Experiment gives unstrained SrTiO3 (cubic perovskite, Pm-3m) a highest zone-centre phonon of 546 cm⁻¹ (earlier experimental reports). When SrTiO3 (R3m) (on the lattice of BaTiO3) is calculated with GGA-PBEsol (remark: without LO-TO splitting), the ω_max(Γ) is 544 cm⁻¹.
We ran GGA-PBE on Al1 Cu1 Se4 Si1 (I-4) (under biaxial strain of -3% in the (001) plane) and found that its computed band-gap energy is 1.67 eV.
We ran revPBE on Ba1 Fe2 S3 (Cmcm) (remark: doubtful) and found that its electronic density of states near the Fermi level (within about 0.4 eV) is 0.668 states/eV per atom.
When Pd1 Pt1 (P4/mmm) (in the NiPt lattice) is calculated with GGA-PBEsol, the electronic density of states near the Fermi level (within about 0.2 eV) is 1.339 states/eV per atom, the avg. Fermi velocity vF is 4.382 10⁵ m/s, the G_VRH is 130.7 GPa, the Young's modulus E in the Hill approximation is 360.2 GPa, the stiffness matrix element C11 is 633.9 GPa and the stiffness matrix element C12 is 377.1 GPa.